crystal; space group; case; method; remark; ionization energy [eV]; measured
(010) Pb₅S₆Sn surface; #12; 18.7 Å film; r2SCAN+rVV10; -; 3.98; -
(11-20) ordered Cd₀.₄Zn₀.₆S₀.₄Te₀.₆ surface; #160; 6.3 Å film; hybrid DFT (HSE06); -; 5.97; -
ordered BiSbS₁.₅Te₁.₅; #6; freestanding sheet, 1 layer; r2SCAN+D3(BJ); -; 5.43; -
(010) ordered Sr₀.₂Ca₀.₈O surface; #12; 3.4 Å film; HLE16; -; 4.58; -
InGa2Al2Sb5; Cm; (010) surface, 6.6 Å film; DFT (r2SCAN); -; 4.96; -
CuInS2; R3m; (11-20) surface, 3.9 Å film; DFT (r2SCAN); -; 5.60; CuInS2 (I-42d): ionisation energy = 5.05 eV
Al5PSb4; R3m; (11-20) surface, 8.5 Å film; DFT-PBEsol; -; 5.01; -
(010) ordered Ga₀.₄Al₀.₆As surface; #8; 4.0 Å film; DFT (r2SCAN); -; 5.75; -
(11-20) IO₆PbSc surface; #149; 10.7 Å film; DFT (r2SCAN); -; 7.37; -
(110) ordered BeSe₀.₅Te₀.₅ surface; #122; 5.7 Å film; WC; -; 5.74; -
strontium tin oxide (SrSnO₃); #63; (110) facet, 9.2 Å film; HISS; -; 6.53; SrSnO3 (Pnma): ionisation energy = 7.923 eV (film, 11 nm, in situ UPS)
Hg2STe; I-42d; (110) surface, 4.4 Å film; mBEEF; -; 5.61; -
WSnS3Te; Imm2; (010) surface, 8.7 Å film; MVS; -; 4.99; -
Ga3Al2P5; Imm2; (100) surface, 7.7 Å film; HSEsol; -; 6.05; -
mercury(II) selenide (HgSe); -; neutral selenium vacancy (V_Se) in a sheet, 32-atom cell; HSE03; doubtful; 5.62; -
Hg3SSe2; Cc; (010) surface, 19.3 Å film; DFT-PBEsol; -; 5.28; -
AgAuCl4; C2/c; sheet, 2 layers; r2SCAN+D3(BJ); -; 7.01; -
(11-20) CdInSSb surface; #160; 8.8 Å film; PBEsol+D3(BJ); -; 5.06; -
(010) Au₂Se₄SnSr surface; #23; 15.8 Å film; DFT (r2SCAN); -; 5.56; -
(11-20) CuGePS surface; #160; 7.5 Å film; DFT (r2SCAN); -; 5.25; -
(110) pyrite-type plumbic oxide surface; #205; 7.6 Å film; SG4; -; 6.83; -
(100) Ag₂MgSe₄Ti surface; #82; 11.8 Å film; DFT (r2SCAN); -; 6.14; -
cesium hexachloroselenate(IV) (Cs₂SeCl₆); #225; (110) facet, 14.5 Å film; DFT-PBEsol; -; 6.79; -
(010) Ca₂Se₄Sn surface; #55; 17.5 Å film; DFT (LDA); -; 5.39; -